r²SCAN run on ZrZn2In (P4/mmm, #123), (221) face finished: surface energy σ = 1.52 J m⁻²
HSE06 run on ordered InSb0.5P0.5 (I-42d, #122) finished: calculated direct gap Eg^dir = 0.68 eV, calculated band gap in the presence of spin-orbit coupling = 0.55 eV
r²SCAN run on WNiP (P-62m, #189) finished: G-modulus = 92 GPa, Young modulus = 249 GPa
r²SCAN run on SrAu3In3 (Pmmn, #59) finished: E_f = -0.56 eV/atom
r2SCAN+U, Reuss's bound at 300 K run on ilmenite-type manganese metastannate finished: KR (300 K, r2SCAN+U) = 148.8 GPa; vs experiment: MnSnO3 (perovskite, Pnma): bulk modulus = 196 GPa (powder, isothermal, high-pressure phase, extrapolated to zero pressure, K' assumed 4, diamond anvil cell XRD)
r2SCAN, against HSE06's band edges run on Zn3BeSe4 (P-43m, #215), Cr substitutional on Zn (Cr_Zn) finished: donor energy level below the bottom of the conduction band = 2.27 eV, acceptor energy level EA measured from the top of the valence band = 2.24 eV, deepest defect level measured from the nearest band edge = 0.74 eV
r²SCAN run on RuO2 (P42/mnm), (100) surface finished: E_vac − EF = 5.94 eV; vs experiment: RuO2 (P42/mnm): work function = 4.95 eV (uniformly oxidised above 600 C)
r²SCAN run on FeSn2 (I4/mcm), (110) surface (remark: on the second side of (110), O next to Fe and Sn, H to Sn) finished: EFS(H2O dissociation, adjacent fragments, r²SCAN) = -0.44 eV
r²SCAN run on cubic double perovskite barium zinc tungstate finished: E_f = -2.71 eV/atom
HSE06+D3 run on AgIn3Sb2Te2 (P-4m2, #115) finished: E_f = -0.20 eV/atom
r2SCAN+rVV10 run on CaSb2F12 (P-4m2, #115), (001) face finished: CBM depth below vacuum (semi-local functional) = 4.79 eV, ionization potential (semilocal DFT) = 10.81 eV
the study of a defect in DD-RSH-CAM (with r2SCAN+rVV10's lattice and size correction) run on ordered In0.25Ga0.75As (P-43m, #215), Ti substitutional on In (Ti_In) finished: DD-RSH-CAM donor transition level below the conduction band minimum = 1.14 eV
r²SCAN run on CuNbO3 (C2/m, #12) finished: cell volume per atom = 14.4 Å^3/atom; vs experiment: volume = 13.54 Å³/atom (diffraction)
r2SCAN+U run on Sr16AgNi15O48 (P1, #1) finished: E_f = -1.82 eV/atom
LDA run on Gd3AlO6 (Cmc21), compare: mixture finished: LDA equilibrium volume = 12.98 Å^3/atom, formation energy in the local density approximation = -3.713 eV/atom, largest atomic magnetic moment in the local density approximation = 6.76 μB
r2SCAN+rVV10 run on Pb5Bi4 (C2/m), (110) surface finished: surface energy σ = 0.42 J m⁻²
r2SCAN+rVV10 run on Ag2HgSnTe2Se2 (P1), (101) surface (remark: perhaps lowered by a distortion) finished: surface energy σ = 0.34 J m⁻²
an optimally tuned hybrid (PBE-based, with a spin-orbit correction) run on Ag3Ge5P6 (I-43m, #217) finished: calculated Eg^dir − Eg (optimally tuned hybrid) = 0.06 eV
r²SCAN run on Ti3Cu2 (I4/mmm, #139), H at an interstitial site (H_i) finished: H binding energy (one added atom) = 0.79 eV, partial atomic volume of a single added H atom = 2.6 Å3, M_tot(host cell + one H atom) − M_tot(host cell) = 0.00 μB
r2SCAN+rVV10 run on Li2Pd2Al (R-3m, #166) finished: cell volume per atom = 13.7 Å^3/atom
r²SCAN run on LaAs5 (P21/m, #11), (10-1) face finished: surface energy σ = 0.38 J m⁻²
r²SCAN run on ScIn3S6 (R3, #146), neutral S-site vacancy (V_S) finished: total magnetic moment change ΔM upon vacancy formation = 0.00 μB
r2SCAN+U run on K2MgNiF6 (P4/mmm) finished: largest atom-resolved magnetic moment = 1.74 μB, μ0M = 0.00 T, ferromagnetic stabilization energy relative to the lowest competing magnetic order = -50 meV per magnetic atom
LDA run on CsCl-type ZrOs, (110) face finished: E_vac − EF = 4.55 eV